Computed values

* Hf2Zn3Ga (Pmm2): r2SCAN meta-GGA crystallographic density Dx 10.43 g/cm³, avg. NN distance rNN 2.600 Å, a 3.158 Å, b 4.265 Å, unit-cell parameter c 7.361 Å, average distance from the Hf site to its 14 nearest neighbors 2.956 Å
* MgSc2Ru (P4/mmm), using the MgSc2Zr cell parameters: r2SCAN meta-GGA avg. NN distance rNN 2.910 Å, average distance from the Ru site to its 12 nearest neighbors 2.951 Å
* Ag3Cu2In (P-6m2): PET-OMat-S (machine-learned potential) C44 32.01 GPa, polycrystalline Poisson's ratio ν (Hill average) 0.356, longitudinal wave speed cL in a polycrystal 3.632 km s⁻¹, polycrystalline shear wave velocity 1.716 km s⁻¹, Debye temperature from elastic wave velocities 223.8 K
* Ti2Ag (I4/mmm), -1.5% [001] uniaxial strain, lateral dimensions fixed: r2SCAN meta-GGA avg. NN distance rNN 2.813 Å, shortest Ti–neighbor distance in the first coordination shell 2.779 Å, largest Ti–ligand distance in the first coordination shell 2.942 Å
* Cs3OI (Pm-3m): PBEsol+D4 volume per atom 37.9 Å3/atom
* tantalum diselenide (R-3m), +2% equibiaxial strain in (0001): r2SCAN+D3(BJ) D(E) averaged from about 0.2 eV below to about 0.2 eV above EF 0.599 states/eV per atom, average Fermi velocity 4.618 10⁵ m/s, strain energy 8.783 meV atom⁻¹, mean in-plane normal stress in the tension-positive convention 2.982 GPa
* Li3Nb2BiO9 (P-3m1): LAK calculated energy gap 2.06 eV
* infinite-layer LaNiO2, -2% equibiaxial strain in (100): HSE06 hybrid DFT calculated energy gap 0.00 eV
* CdZn3Se4 (P-4m2): Stillinger-Weber (force field) softest optical mode frequency at q = 0 (negative if unstable) 63.19 1/cm
* Mg3TeS2 (Cmc2_1): PET-OMat-S (machine-learned potential) formation enthalpy -1.23 eV/atom
* rocksalt cadmium(II) sulfide: PBEsol on HSE06 bands+SOC (remark: doubtful) μp at 300 K (isotropic average) 26.21 cm2/V·s, hole mobility parallel to the applied stress at 300 K 26.21 cm2/V·s, mean transverse hole mobility μh (⊥ loading axis, T = 300 K) 26.21 cm2/V·s; vs experiment: CdS (hexagonal, P63mc): hole mobility 50 cm²/(V s) (300 K, highest reported)
* La2YLuO6 (P-6m2): r2SCAN meta-GGA crystallographic density Dx 5.208 g/cm³, avg. NN distance rNN 2.312 Å, a 6.129 Å, unit-cell parameter c 6.250 Å, average bond length from Y to its 6 closest atoms 2.300 Å, average bond length from Lu to its 6 closest atoms 2.278 Å
* PdAu5 (Cmmm): r2SCAN meta-GGA volume per atom 17.1 Å3/atom
* YSn2N3 (P-3m1): DFT (PBEsol) compression modulus 150 GPa
* 1T-palladium diselenide, +2% [0001] uniaxial strain, lateral dimensions fixed: HSE06 hybrid DFT D(E) averaged from about 0.2 eV below to about 0.2 eV above EF 0.284 states/eV per atom, average Fermi velocity 4.855 10⁵ m/s, strain energy 0.251 meV atom⁻¹, σ_uniaxial (tensile > 0) 0.315 GPa
* CsSnFBr2 (P2_1/m), pressurized to 6 GPa: DFT (PBEsol) volume per atom 24.8 Å3/atom
* Pd5ZnSe (P4/mmm): HSE06 hybrid DFT D(E) averaged from about 0.2 eV below to about 0.2 eV above EF 0.194 states/eV per atom
* niobium metal (Im-3m), -1% equibiaxial strain in (001): SG4 D(E) averaged from about 0.2 eV below to about 0.2 eV above EF 1.483 states/eV per atom, average Fermi velocity 5.725 10⁵ m/s, directionally averaged bare plasma frequency 9.464 eV, intraband plasma energy for polarisation parallel to the basal plane 9.516 eV, ωp ∥ c 9.358 eV, direction-averaged resistivity scaling figure of merit (ρ0λ) 3.815 10⁻¹⁶ Ω m²; vs experiment: unstrained Nb (Im-3m): plasma energy 7.91 eV (from infrared Drude fit, optical), plasma energy 7.21 eV (from infrared Drude fit, optical), product of resistivity and mean free path 3.7 10⁻¹⁶ Ω m² (the empirical constant of Goodman and Kuhn)
* AlGaSb2O8 (P2), +1% biaxial strain in the (001) plane: r2SCAN+rVV10 volume per atom 10.3 Å3/atom
* LiBaP (Cmcm): PET-OMAD-S (machine-learned potential) compression modulus 39 GPa
* LuTaN2O (Pmc2_1): HLE17 electron band mass 0.81 m0
* Ru2Pd4NiPtGe4 (I-42m): HSE06 hybrid DFT calculated energy gap 0.00 eV
* Rb2MnCl5Br (I4mm): PBEsol+DMFT largest persistent d-electron local moment in the paramagnet 3.274 μ_B, largest instantaneous d-shell magnetic moment 3.483 μ_B
* ZrTiAg (I4mm), +2% uniaxial strain parallel to [100]: EAM (force field) (remark: without LO-TO splitting) ω_max(Γ) 222 1/cm